First-principles data

tetragonal ScRuCo2C in P4/mmm, tetragonal, -2% biaxial strain in the (001) plane; DFT-r2SCAN (remark: without LO-TO splitting); top optical phonon: 602 cm⁻¹
orthorhombic AuCrO2 in Cmcm, orthorhombic; DFT-HSE06; energy of formation: -1.5 eV per atom
monoclinic Au2Ag8InSn in Cm, monoclinic; DFT-HSE06; computed band gap: 0.0 eV
trigonal Be3Hg2ZnS6 in P3m1, trigonal; DFT-r2SCAN; volume: 19 Å³ per atom
GePdNi2Si2 in P4mm; DFT-HSE06 (remark: without LO-TO splitting); top optical phonon: 366 cm⁻¹
monoclinic CaZnSn in C2/m, monoclinic; PET-MAD-S 1.6 (machine-learned potential); volume: 24 Å³ per atom [measured: CaZnSn (P63mc): volume = 23.86 Å³/atom (diffraction)]
monoclinic InAl3As2SbP in Pm, monoclinic, on the lattice of InGa3As2SbP; HISS; computed smallest direct gap: 1.621 eV
V4SnC2Se in P-6m2; DFT-r2SCAN; resistivity at 300 K: 49 μΩ cm